Computed values

DFT (LDA) run on In2AlAs3 [I-4m2], (100) surface, 8.5 Å film finished: calculated band gap = 0.89 eV
DFT-r2SCAN run on TaSTe [R3m] finished: calculated band gap = 0.00 eV
PBE0 run on Sc₂Ti₂O₇ [C2/m] finished: calculated band gap = 6.14 eV
DFT-HSE06 run on strontium disilicide (SrSi₂), (001) film, approx. thickness 8 Å, Ge instead of the outermost Si finished: calculated band gap = 0.00 eV
HSE06@PBE run on In2TeSe [C2/m], sheet, 2 layers finished: calculated band gap = 1.59 eV
HSE06@PBE run on CsBiF6, (11-20) film, about 8 Å thick finished: calculated band gap = 5.57 eV
r²SCAN0 run on SrCu₂S₂ [I4/mmm], (1 0 0) face, 11.2 Å thin film finished: calculated band gap = 1.83 eV
DFT-PBEsol run on MgZn₂Te₃ [Imm2] finished: calculated band gap = 1.52 eV
DFT-PBEsol run on In2AlPAs2 [Imm2], (010) surface, 6.2 Å film finished: calculated band gap = 0.45 eV
DFT-r2SCAN run on RuNi₂Si₃ [P-4m2] finished: calculated band gap = 0.00 eV
DFT-PBE run on vacancy-ordered double perovskite cesium hexachloroplatinate finished: calculated band gap = 2.02 eV; vs experiment: optical gap = 2.16 eV (powder)
DFT-PBEsol run on PtS [P42/mmc] finished: calculated band gap = 0.46 eV; vs experiment: band gap = 0.64 eV (thermal gap)
HSE06@PBE run on Y₃AlF₁₂ [Im-3m] finished: calculated band gap = 8.80 eV
HSEsol run on MgO [Fm-3m], (110) surface, 13.5 Å film finished: calculated band gap = 3.50 eV; vs experiment: bulk MgO (rock-salt, Fm-3m): band gap = 7.8 eV (approximate)
DFT-r2SCAN run on GeSe2O6 [P21/c], (010) surface, 7.0 Å film finished: calculated band gap = 3.79 eV; vs experiment: bulk GeSe2O6 (P21/c): band gap = 5.27 eV (powder, optical diffuse reflectance)
DFT-PBEsol run on lithium metasilicate (Li₂SiO₃) [Cmc2₁] finished: calculated band gap = 5.20 eV
HSE06@PBE run on ordered InSe₀.₅S₀.₅ [R3m], sheet, 1L finished: calculated band gap = 2.46 eV
DFT-r2SCAN run on Si₂CN₄ [Aea2] finished: calculated band gap = 4.87 eV
DFT (LDA) run on ordered PtS₀.₅Se₁.₅ [P2/m], sheet, 2 ML finished: calculated band gap = 0.47 eV
DFT-r2SCAN run on ordered Mg₀.₅Cd₀.₅S [P4/mmm] finished: calculated band gap = 0.70 eV
RPBE run on stishovite (silica), (1 0 0) face, 10.6 Å thin film finished: calculated band gap = 4.66 eV; vs experiment: bulk SiO2 (P42/mnm): optical gap = 8.75 eV (single crystal, 290 K, optical absorption threshold)
RPBE run on O3-NaScO₂ finished: calculated band gap = 4.14 eV
HSE06@PBE run on Mg₃SSe₂ [P3m1], (11-20) face, 6.2 Å thin film finished: calculated band gap = 3.60 eV
SCAN run on Fe2P-type Pt₂Ge [P-62m] finished: calculated band gap = 0.00 eV